Simulation summary

Within r2SCAN meta-GGA, CdMg3S3Te in P3m1 (+2% biaxial strain in the (0001) plane) is found to have an a of 4.270 Å, a lattice parameter c of 13.35 Å, a theoretical density of 3.223 g/cm^3, a nearest-neighbor distance averaged over all atoms of 2.517 Å, a minimum first-shell distance around S of 2.445 Å and a distance from S to its farthest first-shell neighbor of 2.577 Å. orthorhombic barium metasilicate in #38 was studied in RPBE, where its harmonic mean of the directional hole effective masses equals 1.931 m_e. orthorhombic ordered Ti0.5Hf0.5Ge in #65 (5 GPa) was studied in r2SCAN meta-GGA, where its a equals 3.778 Å, its cell parameter along the b axis equals 4.762 Å, its lattice parameter c equals 7.421 Å, its theoretical density equals 9.244 g/cm^3, its nearest-neighbor distance averaged over all atoms equals 2.619 Å and its Hf-site bond length averaged over the 12 nearest neighbours equals 2.939 Å. anatase hafnium dioxide was studied in DFT (PBEsol), where its energy relative to the P21/c phase equals 66.09 meV/atom. Within DFT (PBE), tetragonal Li2VNbO6 in #83 is found to have a computed Eg of 0.71 eV. cubic titania in #227 was studied in DFT (PBEsol), where its mean clamped-ion dielectric constant equals 3.226, its directionally averaged long-wavelength refractive index equals 1.796 and its birefringence Δn (ne − no) equals 0.000. When TiO2 (phase not stated) is measured, the refractive index is 2.7 and the size of the birefringence is 0.287 (single crystal). When TiO2 (rutile, P42/mnm) is measured, the electronic permittivity is 7.37 (weighted mean over directions). hexagonal Mn2OS in #187 (10 GPa) was studied in CHGNet 0.3.0 (machine-learned potential) (remark: doubtful: it relaxed to a cell whose proportions differ from the given one's by over 8%), where its volume per atom equals 12.1 Å³ per atom. GaAlO3 in Cm (+3% uniaxial strain along [100]) was studied in PBE0@PBE, where its computed minimum direct band gap equals 5.467 eV. Experiment gives GaAlO3 (alloy, R-3c) a band gap of 6.45 eV (film, XPS energy-loss onset). Within DFT (PBEsol), cubic ZnMgFeH6 in #216 is found to have a volume per atom of 6.8 Å³ per atom. trigonal ordered In0.5Al0.5Sb in #156 was studied in DFT-LDA, where its harmonic mean of the directional hole effective masses equals 0.068 m_e. tetragonal Sr3Zr3In2N2 in #115 (biaxially strained by -1.2% in the (001) plane) was studied in DFT (PBEsol), where its N(E) within ~0.2 eV of EF equals 0.543 states/eV per atom, its strain energy per atom equals 3.416 meV/atom and its mean biaxial stress (tension positive) equals -2.076 GPa. palladium was studied in AM05, where its volume per atom equals 14.4 Å³ per atom. Experiment gives it a volume of 14.75 Å³/atom (diffraction). Within DFT (PBEsol), cubic titanium orthosilicate in #216 (sheared by +3.6% between the [110] and [001] axes) is found to have a computed minimum direct band gap of 4.221 eV. trigonal Zn3SeTe2 in #156 was studied in DFT (PBE), where its elastic modulus C33 equals 90.08 GPa, its elastic modulus C44 equals 20.74 GPa, its Voigt-Reuss-Hill Poisson ratio ν_VRH equals 0.285, its polycrystalline longitudinal elastic wave velocity vl equals 3.841 km/s, its transverse sound velocity vt of the polycrystalline aggregate equals 2.106 km/s and its elastic Debye temperature θD equals 231.5 K. Within MS2, trigonal CoCuSn2 in #164 is found to have a N(E) within ~0.2 eV of EF of 0.582 states/eV per atom and a Fermi-surface average of vF of 5.966 10⁵ m/s. rhombohedral GaAl4As4P in #160 was studied in revPBE+D3(BJ) (remark: doubtful: it includes the strain energy of another functional's geometry), where its E_form equals -0.37 eV per atom. Within DFT (PBE), trigonal Co3Ni2Pd in #164 is found to have a theoretical density of 9.413 g/cm^3, a nearest-neighbor distance averaged over all atoms of 2.486 Å, an a of 2.566 Å, a lattice parameter c of 12.40 Å and a Pd-site bond length averaged over the 12 nearest neighbours of 2.621 Å. hexagonal zirconium mononitride in #194 (biaxially strained by -1% in the (11-20) plane) was studied in r2SCAN meta-GGA, where its N(E) within ~0.2 eV of EF equals 0.253 states/eV per atom, its strain energy per atom equals 4.538 meV/atom and its mean biaxial stress (tension positive) equals -5.915 GPa. zinc aluminate spinel in #227 (biaxially strained by +1.5% in the (001) plane) was studied in DFT (PBE) (remark: doubtful), where its harmonic mean of the directional hole effective masses equals 0.888 m_e. Within PBE+D3(BJ), tetragonal AuSbO2 in #99 (remark: doubtful: the gap is so narrow that the bands may be crossed or inverted) is found to have a computed minimum direct band gap of 0.484 eV. tetragonal Zr2CN in #123 (uniaxial [001] strain of -3%) was studied in DFT (PBE), where its volume per atom equals 12.3 Å³ per atom. Sr2ZrRuO6 in I4/m (-0.8% biaxial strain in the (100) plane) was studied in MACE-MPA-0 (machine-learned potential), where its strain energy per atom equals 1.404 meV/atom and its mean biaxial stress (tension positive) equals -2.103 GPa. Within DFT (PBE), orthorhombic tridymite (silicon dioxide) in #20 (uniaxial [100] strain of +1.5%) is found to have a computed minimum direct band gap of 5.529 eV. Measurements on unstrained SiO2 (P42/mnm) find an optical gap of 8.75 eV (single crystal, 290 K, optical absorption threshold). orthorhombic ScYAlN3 in #44 was studied in DFT-LDA, where its harmonic mean of the directional hole effective masses equals 0.417 m_e.